Simulation summary

formula, space group, system, method, volume [Å³ per atom], experimental value
Mo3Mn6InSi2, Immm, -, DFT-r2SCAN, 14.3, -
CuFeSc2O5, P-6m2, -, r2SCAN+U+rVV10, 11.9, -
SrCrCoPdP3, P2_1/m, -, DFT-r2SCAN, 16.5, -
Ga2NbO5, P-1, -, DFT-HSE06, 11.6, -
Al(OH)F2, I4_1/amd, -, DFT-HSE06, 11.8, -
Na4WSe4S, P2_1/c, -, DFT-r2SCAN, 27.5, -
HfCuAg2, P2_1/m, -, DFT-r2SCAN, 17.0, -
Ca5Cu4S7, P-3m1, -, DFT-r2SCAN, 19.2, -
Ca2PbSnTeSe3, R3m, -, r2SCAN+rVV10, 28.3, -
La5Ni2As, P2_1/c, -, DFT-r2SCAN, 27.2, -
MgPdSb2, P6_3mc, without spin polarization, r2SCAN+rVV10, 22.9, -
ScGa3O3, C2/m, -, DFT-r2SCAN, 14.3, -
Fe3Zn, Fm-3m, -, DFT-r2SCAN, 12.2, -
Ca3Y2Sb4, P2_1/c, -, DFT-r2SCAN, 30.1, -
SrLaIn4, Imm2, -, DFT-r2SCAN, 29.1, -
Tl4In2Se5, P2_1/c, -, HSE06+D3, 27.6, -
IrSe2, P-1, without spin polarization, r2SCAN+rVV10, 21.0, IrSe2 (Pnma): volume 19.35 Å³/atom (diffraction)
Sr2CrTcO6, R-3, -, r2SCAN+U, 11.8, -
CdGa2ZrO6, C2/c, -, DFT-r2SCAN, 11.5, -
TaPt3, P6_3/mmc, without spin polarization, DFT-r2SCAN, 15.6, TaPt3 (Pmmn): volume 15.39 Å³/atom (diffraction)
Y2Cu3As4, P4/nmm, -, r2SCAN+rVV10, 17.8, -
Co8BeAl5, Cmmm, -, DFT-r2SCAN, 11.0, -
ZrGe3, Pmma, -, DFT-r2SCAN, 19.4, -
Y5C3P, C2/m, -, DFT-r2SCAN, 19.2, -